Simulation summary

Compound  Symmetry  System  Method  Remark  Result  lab value
FeNiB2  Amm2  -2.4% uniaxial strain along [010]  PET-OMat-S (machine-learned potential)  -  mean atomic volume 7.9 Å³ per atom  -
orthorhombic titanium orthosilicate  #65  -1.5% biaxial strain in the (001) plane  DFT (PBEsol)  -  strain energy 6.376 meV atom⁻¹; mean in-plane normal stress in the tension-positive convention -7.325 GPa  -
orthorhombic selenium  #55  -  PBE+D2  -  computed band gap 0.00 eV  Se (hexagonal, P3121): band gap 1.74 eV (300 K, direct)
trigonal CaH₁₂O₆Br₂  #150  +0.5% uniaxial strain along [0001]  DFT (PBEsol)  -  mean atomic volume 10.4 Å³ per atom  unstrained CaH12O6Br2 (P321): volume 11.04 Å³/atom (diffraction)
orthorhombic Fe₃CoB₄  #44  +0.5% uniaxial strain along [100]  DFT (PBE)  -  mean atomic volume 8.0 Å³ per atom  -
YSc4InN6  Cm  +2.4% shear strain between [010] and [001]  DFT (r2SCAN)  without LO-TO splitting  highest-frequency Γ mode without LO–TO splitting 655 cm^-1  -
α-cristobalite silica  -  -  r2SCAN+rVV10  -  computed band gap 6.36 eV  SiO2 (phase not stated): band gap 9.0 eV (indirect)
monoclinic WMoSSe₃  #8  +5.4% shear strain between [010] and [100]  PBE+D3(BJ)  -  strain energy 4.545 meV atom⁻¹; stress in shear 1.377 GPa  -
GaAlAs2  P3m1  -  SevenNet-0+D3(BJ) (machine-learned potential)  -  mean atomic volume 22.9 Å³ per atom  -
CdI2-type platinum diselenide  -  -2% biaxial strain in the (0001) plane  PBE+D3(BJ)  -  frequency of the lowest Γ-point optical mode (negative values denote imaginary frequencies) 165.1 cm^-1  -
AlN  P63/mmc  -  HSE06@PBE  -  computed smallest valence-to-conduction band gap at the same k-point 6.245 eV  AlN (F-43m): smallest direct gap 5.93 eV (film, spectroscopic ellipsometry)
KNiTlF6  Imma  -  PBE+U  -  magnetization M 0.00 μB/atom  -
ZnPb3O4  P4mm  -  PBE0@PBE  -  computed smallest valence-to-conduction band gap at the same k-point 3.462 eV  -
orthorhombic In₂PCl  #31  -  MACE-MPA-0 (machine-learned potential)  -  frequency of the lowest Γ-point optical mode (negative values denote imaginary frequencies) 25.91 cm^-1  -
CuAlTe2  I-42d  -  revPBE+D3(BJ)  -  mean atomic volume 26.6 Å³ per atom  -
orthorhombic iron disulfide  -  +1% biaxial strain in the (001) plane  DFT (LDA)  -  mean atomic volume 13.0 Å³ per atom  unstrained FeS2 (Pnnm): volume 13.61 Å³/atom (diffraction)
monoclinic TiGeSiN₄  #8  -  DFT (PBEsol)  -  crystallographic density Dx 5.022 g/cm3; average distance from each atom to its closest neighbor 1.865 Å; lattice parameter a 10.01 Å; b-axis length 5.711 Å; lattice constant c 5.783 Å; β angle of the conventional unit cell 125.0 deg  -
cubic CuV₂Se₄  #227  -  HSE03  not the ground state  magnetization M 0.45 μB/atom  -
Ta₂W₂MoS₁₀  -  freestanding sheet  DFT (r2SCAN)  -  density of electronic states g(E) within roughly 0.2 eV on either side of the Fermi level 0.300 states/eV per atom  -
orthorhombic lithium niobate  #38  -  HSE06@PBE  -  computed band gap 4.32 eV  LiNbO3 (R3c): band gap 4.19 eV (ultraviolet reflectivity)
rock-salt lithium chloride  -  -  DFT (PBE)  -  electron effective mass 0.47 mₑ  -
triclinic Li₂BiAsF₁₂  #2  -  DFT (PBE)  -  arithmetic mean of the Voigt and Reuss shear moduli 11.30 GPa; polycrystalline Young's modulus (Hill) 26.18 GPa  -
tetragonal Ni₄FePt₃  #139  -  DFT (r2SCAN)  -  density of states at the Fermi level 0.643 states/eV per atom; highest spin moment of any atom 3.387 Bohr magnetons  -
trigonal VSnS₄  #164  +1% uniaxial strain along [1-100], other dimensions held  optB88-vdW  -  density of electronic states g(E) within roughly 0.2 eV on either side of the Fermi level 0.345 states/eV per atom; spin polarization near the Fermi level 89.53 %; highest spin moment of any atom 1.217 Bohr magnetons  -
orthorhombic Sr₃ZrHfTiO₉  #38  at 12 GPa  rev-vdW-DF2  -  computed smallest valence-to-conduction band gap at the same k-point 3.030 eV  -
monoclinic Nb₃W₃C₂N₄  #8  -  DFT (r2SCAN)  -  lattice parameter a 12.29 Å; b-axis length 2.937 Å; lattice constant c 7.557 Å; crystallographic density Dx 12.04 g/cm3; average distance from each atom to its closest neighbor 2.170 Å; β angle of the conventional unit cell 113.0 deg  -
trigonal TiTa₇Al₂C₆  #156  -  DFT (PBEsol)  -  mean atomic volume 12.5 Å³ per atom  -
tetragonal CdZn₂S₃  #119  -  DFT (r2SCAN)  -  computed smallest valence-to-conduction band gap at the same k-point 2.031 eV  -
inverse spinel magnesium gallate  #74  -2.4% uniaxial strain along [010]  DFT (r2SCAN)  -  mean atomic volume 10.0 Å³ per atom  -
tetragonal CoNiSi₂  #123  -3.6% biaxial strain in the (100) plane, other dimensions held  DFT (PBEsol)  without LO-TO splitting  highest-frequency Γ mode without LO–TO splitting 454 cm^-1  -
ZrSi  F-43m  at 12 GPa  DFT (PBE)  -  density of electronic states g(E) within roughly 0.2 eV on either side of the Fermi level 0.657 states/eV per atom  -
rutile MgF2  P42/mnm  +2% biaxial strain in the (001) plane  DFT (r2SCAN)  -  computed smallest valence-to-conduction band gap at the same k-point 7.648 eV  unstrained MgF2 (P42/mnm): band gap 12.4 eV (reflectance)